First-principles data

r²SCAN run on m-ZrO2 finished: mass density = 5.78 g/cm^3, decomposition energy ΔEd (compound minus competing phases) = -364 meV/atom, cohesion energy = 7.53 eV atom⁻¹ [experiment: density 5.82 g/cm³ (baddeleyite, measured specific gravity, natural mineral), cohesive energy 7.63 eV per atom (monoclinic, atomization enthalpy at 298 K, thermochemical cycle)]
AFQMC on the volume (with the RPA's size correction) run on ZnSiN2 (I-42d) finished: V0 (AFQMC) = 10.30 Å³ per atom, relative AFQMC correction to the equilibrium volume = 0.7 %, AFQMC bulk modulus = 211 GPa
r²SCAN run on GeS (P63mc, no. 186) finished: relative energy of the rock-salt structure = 56 meV/atom
r2SCAN+U+rVV10 run on CuZn9O10 (P1) (remark: the magnetic order is undecided) finished: maximum magnetic moment on an individual atom = 0.70 Bohr magnetons
r²SCAN run on V6SnSb (Pm-3, no. 200) finished: E_form = -0.20 eV atom⁻¹
r²SCAN run on SrMoC (Pmmn, no. 59) finished: magnetic moment = 0.00 μ_B/atom
r²SCAN run on CsClO4 (I-4) finished: E_form = -0.72 eV atom⁻¹ [experiment: CsClO4 (Pnma): formation enthalpy -443.1 kJ/mol (298.15 K, evaluated thermochemical table)]
r2SCAN+U+rVV10 run on KMn3O6 (Cmcm, no. 63) finished: volume per atom = 13.9 Å³ per atom
r²SCAN run on AuMoN (P3m1, no. 156) finished: mass density = 13.03 g/cm^3, decomposition energy ΔEd (compound minus competing phases) = 181 meV/atom, cohesion energy = 4.80 eV atom⁻¹, density of states at the Fermi level = 0.34 per eV per atom
r²SCAN run on La15Ni8O32 (Cm, no. 8) finished: rigidity modulus = 71 GPa, Young's modulus E = 183 GPa
r²SCAN run on Sr4Sb2O9 (P21/c, no. 14) finished: E_form = -2.53 eV atom⁻¹
r²SCAN run on PdRu2O4 (P21/c, no. 14) finished: maximum magnetic moment on an individual atom = 0.95 Bohr magnetons, saturation magnetisation μ_0M_s = 0.00 T, magnitude of the spin polarization at the Fermi level = 0.00 %, magnetic energy difference ΔE = E_other − EFM (lowest-energy other order) = -46 meV per magnetic atom
r²SCAN run on ScSe2 (C2/m, no. 12) finished: volume per atom = 24.4 Å³ per atom
r²SCAN run on Y2PtGe (P21/m) finished: magnetic moment = 0.00 μ_B/atom
r²SCAN run on BiCr2O5(110) (P212121, no. 19) finished: valence band maximum below the vacuum level = 5.27 eV
r2SCAN+rVV10 run on HgReCl6 (R-3, no. 148) finished: rigidity modulus = 14 GPa, Young's modulus E = 36 GPa
r²SCAN run on Ti3NbGe2 (Amm2, no. 38) finished: E_form = -0.66 eV atom⁻¹
r²SCAN run on NiPd2Zn (Fm-3m) finished: magnetic moment = 0.23 μ_B/atom
r2SCAN+U+rVV10 run on SnV2O5 (Cmcm) finished: E_form = -2.27 eV atom⁻¹
r²SCAN run on K2VO(SeO4)2 (Cc, no. 9) finished: magnetic moment = 0.00 μ_B/atom
r²SCAN run on Cs4CuAu3Ge4S16 (Cmmm), (101) surface finished: surface energy = 0.27 J/m^2
r²SCAN run on Zr2Nb(SO4)4F5 (P1, no. 1), nonmagnetic calculation finished: volume per atom = 14.5 Å³ per atom
a learned potential, in random cells that it relaxed and DFT didn't run on HfTa3Mn3Fe4Zn (P3m1, no. 156), pair: Fe Mn finished: E_ord (MLIP energies, cells relaxed with the MLIP and not DFT) = 9 meV/atom
r2SCAN+U run on double perovskite La2FeCrO6 (P21/c, no. 14) finished: E_form = -3.01 eV atom⁻¹